First-principles data

crystal; symmetry; functional; remark; net magnetic moment μ [μ_B/atom]; measured
InLu₆Ni₂; Immm; DFT (r2SCAN); -; 0.0; -
CsMgNpSSe₂; Cmcm; DFT (r2SCAN); -; 0.7; -
P₂Sn₂Sr; R3̄m; DFT (PBE); -; 0.0; -
NaInF4; Cmmm; hybrid DFT (HSE06); -; 0.0; -
Be₂V; Fd3̄m; DFT (r2SCAN); -; 0.0; -
AsNi₉; P4/m; DFT (PBE); -; 0.4; -
CoK₂Te₂; Ibam; DFT (r2SCAN); -; 0.0; -
C₄Ta₅; I4/m; DFT (PBE); -; 0.0; -
Ca2FeMoO6; P21/c; r²SCAN+U; -; 0.0; net moment = 0.36 μB/atom (give or take 0.1, with Fe on 4% of the Mo sites, at 5 K, by SQUID magnetometry, on a polycrystal)
BaAgCuTe2; Pnma; r²SCAN+rVV10; -; 0.0; -
CoIr₆Ta; Fm3̄m; DFT (r2SCAN); -; 0.0; -
GaPt₂Sc; P6₃/mmc; DFT (r2SCAN); -; 0.0; -
CsORb; Pmn2₁; DFT (r2SCAN); -; 0.0; -
O₃SrYb₂; P3̄m1; r²SCANh; -; 0.0; -
B₄CrEr; Cmmm; DFT (PBE); 4f moments left out; 0.0; -
LiCaP7; P212121; r²SCANh; -; 0.0; -
rubidium tetrafluoroaluminate; P6̄2m; DFT (r2SCAN); -; 0.0; -
Pt₂S₃Tl; P3̄m1; r²SCAN+rVV10; -; 0.0; -
AsGdPt; P6₃/mmc; DFT (r2SCAN); -; 2.4; -
LiAsF6; R-3m; DFT (r2SCAN); -; 0.0; -
Ag3Ni2F7; Amm2; r²SCAN+U; -; 0.0; -
Br₂PTi₂; R3̄m; r²SCAN+D3; -; 0.0; -
La₂MnO₄; Cmce; r²SCAN+U; -; 0.0; -
Au₃CsNa₂S₃; Pmma; DFT (PBEsol); -; 0.0; -
RhSSbSe₂; Pnma; DFT (r2SCAN); -; 0.0; -
CuBe2AlSe4; Pc; hybrid DFT (HSE06); -; 0.0; -
Cl₂I₄Rb₂Sn; I4/mmm; DFT (r2SCAN); -; 0.0; -
K₂O₃Rb₂; Cmmm; DFT (r2SCAN); -; 0.0; -
hexagonal Laves phase Fe₂Ta; -; DFT (r2SCAN); -; 1.4; -
Sr2CuBS4; Fddd; DFT (PBE); -; 0.0; -
Cl₃PS₄Sn₃; R3; HSE06+D3; -; 0.0; -
MgMn₄Te₅; P6₃/mmc; r²SCAN+rVV10; -; 0.0; -